How well do first-principles methods describe tetragonal KNbO3?

Lattice constant a
- lab: 3.997 Å (tetragonal perovskite)
- lab: 3.996 Å (diffraction)
- lab: 3.997 Å (tetragonal, phase above 224 C)
- lab: 4.002 Å (tetragonal perovskite)
- calculated, DFT-r2SCAN: 3.976 Å
- calculated, DFT-PBEsol: 3.97 Å
- calculated, DFT-HSE06: 3.955 Å
- calculated, DFT-PBE: 3.994 Å
- calculated, DFT (LDA): 3.947 Å

Lattice constant c
- lab: 4.063 Å (diffraction)
- lab: 4.064 Å (tetragonal perovskite)
- calculated, DFT-r2SCAN: 4.105 Å
- calculated, DFT (LDA): 3.993 Å
- calculated, DFT-PBEsol: 4.061 Å
- calculated, DFT-HSE06: 4.135 Å
- calculated, DFT-PBE: 4.207 Å

Volume
- lab: 12.98 Å³/atom (diffraction)
- calculated, SCAN+rVV10: 12.82 Å³/atom
- calculated, vdW-DF-cx: 12.9 Å³/atom
- calculated, DFT-PBE: 13.43 Å³/atom
- calculated, r2SCAN+D3(BJ)-ATM: 12.87 Å³/atom
- calculated, TPSS: 13.44 Å³/atom
- calculated, PET-OMAD-S (machine-learned potential): 12.83 Å³/atom
- calculated, AM05: 12.94 Å³/atom
- calculated, PET-OMat-S (machine-learned potential): 13.73 Å³/atom
- calculated, PET-MAD-S 1.6 (machine-learned potential): 13.06 Å³/atom
- calculated, PBEsol+D3(BJ): 12.55 Å³/atom
- calculated, DFT-r2SCAN: 12.98 Å³/atom
- calculated, DFT-HSE06: 12.96 Å³/atom
- calculated, DFT-PBEsol: 12.8 Å³/atom
- calculated, DFT (LDA): 12.44 Å³/atom